Simulation summary

ordered CuS0.5Te0.5 (P-4m2); DFT (PBEsol); density of states N(E) averaged over approximately E_F ± 0.2 eV: 0.585 states/eV per atom; Fermi velocity averaged over the Fermi surface: 4.937 10⁵ m/s
Cs2Ag2ZnHgSe4 (C222); HSE03+SOC; calculated E_g: 1.0 eV
Li3PS4 (I-42m), constrained to the Li3PSe4 lattice; DFT-LDA; low-frequency dielectric constant: 12
GeSi3 (P2/m), -1.5% biaxial strain in the (010) plane, other dimensions held; HSE06 hybrid DFT; calculated minimum direct band gap: 0.674 eV; elastic strain energy: 7.048 meV/atom; ⟨σ_∥⟩ (tension positive): -3.744 GPa
corundum-type V2O3, +0.8% strain applied along the [0001] axis; r2SCAN+rVV10; total magnetic moment per atom: 0.8 μB per atom
AgAlS2 (P-4m2); HSE06 hybrid DFT; calculated E_g: 2.7 eV [expt.: AgAlS2 (I-42d): band gap 3.13 eV (single crystal, room-temperature gap)]
K2NiF4-type Sr2VO4, biaxially strained by +1.6% in the (100) plane; mBEEF; total magnetic moment per atom: 0.1 μB per atom
ordered AlP0.2As0.8 (I-4); GFN1-xTB (tight binding); isotropic shear modulus μ (Hill approximation): 30.12 GPa; VRH-averaged elastic modulus E: 78.74 GPa; elastic tensor component C11: 101.1 GPa; elastic tensor component C12: 47.42 GPa; elastic tensor component C13: 55.36 GPa; elastic tensor component C33: 93.59 GPa
ordered CdS0.25Se0.25Te0.5 (R3m), biaxially strained by -0.5% in the (0001) plane; DFT (PBEsol); softest optical mode frequency at q = 0 (negative if unstable): 23.17 cm^-1
TaRuIrAl (Pmmm); PET-OMat-S (machine-learned potential); B_0: 234 GPa
Al3As2Sb (I-4m2), +2.25% biaxial strain in the (110) plane, other dimensions held; HSE06 hybrid DFT; calculated minimum direct band gap: 1.647 eV
lonsdaleite-type Sn; r2SCAN-L; density of states N(E) averaged over approximately E_F ± 0.2 eV: 0.037 states/eV per atom